Calculated properties

According to DFT (PBE), cubic Tm2NiS4 (Fd-3m) has a formation energy of -1.70 eV per atom.

At the SevenNet-0 (machine-learned potential) level, Sn4S5Se3 (Cm) shows a formation energy of -0.37 eV per atom.

According to DFT (PBE), KAgF3 (I4/mcm) has a formation energy of -1.87 eV per atom.

At the r2SCAN meta-GGA level, rhombohedral ordered Ga3.5Al0.5NP3 (R3m) shows a formation energy of -0.42 eV per atom.

At the DFT-LDA level, Ta2Mo2O11 (R-3m) (remark: doubtful: it includes the strain energy of another functional's geometry) shows a formation energy of -2.68 eV per atom.

At the DFT (PBEsol) level, tetragonal Sc2MnFeSi2 (P-4m2) shows a formation energy of -0.69 eV per atom.

At the SevenNet-l3i5 (machine-learned potential) level, marcasite-type FeSe2 (Pnnm) shows a formation energy of -0.38 eV per atom. Measurements on FeSe2 (Pnnm) find a formation enthalpy of -108.7 kJ/mol (powder, 298.15 K, assessed thermochemical data).

At the r2SCAN meta-GGA level, Fe2AlO4 spinel (Fd-3m) (remark: doubtful: it includes the strain energy of another functional's geometry) shows a formation energy of -2.19 eV per atom.